formula  symmetry  theory  lattice constant a [Å]  density [g/cm³]  mean distance to the nearest neighbour [Å]  mean distance from Br to its nearest neighbour [Å]  observed
potassium tetrabromoplatinate(II)  P4/mmm, tetragonal  PBEsol  7.313  4.243  2.703  2.433  a = 7.35, c = 4.326 Å (cell quoted from ICSD 6063)